* ScAuGe (P6<sub>3</sub>mc, no. 186), (11-20) biaxial strain, ε = +2%: r²SCAN volume 19.1 Å³/atom [experiment: unstrained ScAuGe (P63mc): volume 18.34 Å³/atom (diffraction)]
* In<sub>4</sub>Te (P-42<sub>1</sub>c, no. 114): PET-OMat-S (machine-learned potential) volume 30.0 Å³/atom
* fluorite-type Al<sub>2</sub>Cu (Fm-3m, no. 225): r²SCAN volume 15.8 Å³/atom [experiment: Al2Cu (I4/mcm): volume 14.96 Å³/atom (diffraction)]
* CoZnTe2 (P-3m1): PET-OMat-S (machine-learned potential) volume 20.6 Å³/atom
* TaWSSe3 (Pm): PBE+D3(BJ) volume 20.0 Å³/atom
* TaTiRu<sub>3</sub>Co<sub>3</sub> (P4mm, no. 99): PBEsol volume 12.7 Å³/atom
* W<sub>3</sub>Re (Immm, no. 71): r²SCAN volume 15.7 Å³/atom
* PbCaZr<sub>2</sub>O<sub>6</sub> (P4/mmm, no. 123): MACE-MPA-0 (machine-learned potential) volume 14.6 Å³/atom
* ordered Hf<sub>0.5</sub>Zr<sub>0.5</sub> (R-3m, no. 166): PBEsol volume 21.9 Å³/atom
* ScLaBiFeO6 (R3), -1.5% uniaxial strain along [0001]: r²SCAN (remark: not the ground state) volume 12.8 Å³/atom
* TiNiSi (F-43m, no. 216), (110) biaxial strain, ε = -2.4%: PBE volume 14.0 Å³/atom [experiment: unstrained TiNiSi (Pnma): volume 13.19 Å³/atom (diffraction)]
* SnSi<sub>5</sub> (Cmc2<sub>1</sub>, no. 36): SevenNet-l3i5 (machine-learned potential) volume 24.2 Å³/atom
* fluorite-type MgH<sub>2</sub>: PBEsol volume 8.8 Å³/atom [experiment: MgH2 (P42/mnm): volume 10.27 Å³/atom (diffraction)]
* LaBiAl<sub>2</sub>O<sub>6</sub> (I-42m, no. 121): r²SCAN volume 10.8 Å³/atom
* WMoCu3Al3 (Pmm2), +1.6% uniaxial strain along [100]: PBE volume 14.1 Å³/atom
* Ta<sub>2</sub>Al<sub>3</sub>C<sub>4</sub> (P6<sub>3</sub>/mmc, no. 194): PBEsol volume 11.1 Å³/atom
* MoTiTe<sub>4</sub> (P-3m1, no. 164): rev-vdW-DF2 volume 26.0 Å³/atom
* Hf<sub>2</sub>Zr<sub>2</sub>C<sub>3</sub>N (R-3m, no. 166), (10-10) biaxial strain, ε = +1.6%: PBE volume 12.9 Å³/atom
* ordered Mg<sub>0.5</sub>Zn<sub>0.5</sub>O (Cmmm, no. 65): rigid-ion Morse (force field) volume 12.4 Å³/atom
* TaNbMn<sub>2</sub>Ru<sub>4</sub> (R-3m, no. 166), (0001) biaxial strain, ε = -2%: MACE-MPA-0 (machine-learned potential) volume 14.6 Å³/atom
* B<sub>3</sub>Al<sub>2</sub>As<sub>5</sub> (C2, no. 5): PBE volume 17.4 Å³/atom
* Pb<sub>5</sub>C<sub>4</sub>Ge (R3m, no. 160): LDA volume 19.7 Å³/atom
* Ba<sub>3</sub>TaTi<sub>2</sub>O<sub>9</sub> (P4/mmm, no. 123), at p = 3 GPa: r²SCAN volume 13.0 Å³/atom
* Ag<sub>2</sub>LiScI<sub>6</sub> (Fm-3m, no. 225), at p = 6 GPa: PBEsol volume 28.8 Å³/atom
* ordered In<sub>0.5</sub>Al<sub>0.5</sub>N (P3m1, no. 156), +0.5% uniaxial deformation along [0001]: PBE volume 13.3 Å³/atom
* Na<sub>2</sub>Cu<sub>2</sub>MoO<sub>6</sub> (C2, no. 5): PET-OMat-S (machine-learned potential) volume 12.7 Å³/atom
* ordered Si<sub>0.5</sub>Ge<sub>0.25</sub>Sn<sub>0.25</sub> (P3m1, no. 156), (0001) biaxial strain, ε = -3%: rVV10 volume 24.0 Å³/atom
* Na<sub>2</sub>SeO (P-6m2, no. 187), at p = 5 GPa: BLYP volume 17.8 Å³/atom
* ordered Ga<sub>0.75</sub>Al<sub>0.25</sub>P (Amm2, no. 38), (001) biaxial strain, ε = -0.75%: PET-OMat-S (machine-learned potential) volume 20.7 Å³/atom
* Zn4Se3S (P-43m): r²SCAN volume 21.9 Å³/atom
* monoclinic MoTe<sub>2</sub>, (001) biaxial strain, ε = -1.6%: LDA volume 24.7 Å³/atom [experiment: unstrained MoTe2 (P63/mmc): volume 24.96 Å³/atom (diffraction)]
* TiAl (R-3m, no. 166): EAM (force field) volume 16.5 Å³/atom